Simulation summary

With DFT (r2SCAN), we obtain for AuAg2Cu2In7 (P2) (under 2 GPa pressure) a near-Fermi-level density of states (DOS, window half-width ≈ 0.4 eV) of 0.342 states/eV per atom.

With DFT (PBEsol), we obtain for Ruddlesden–Popper Sr3V2O7 (I4/mmm) a unit-cell parameter a of 3.795 angstrom, a c lattice constant of 20.19 angstrom, a mass density of 5.444 g/cm^3, an average nearest-neighbor distance ⟨d_NN⟩ of 2.073 angstrom, a minimum distance from V to its nearest neighbors of 1.898 angstrom and a maximum distance from V to its first-shell neighbors of 1.974 angstrom. In the lab, Sr3V2O7 (I4/mmm) shows a = 3.839, c = 20.262 Å (single crystal, single-crystal diffraction).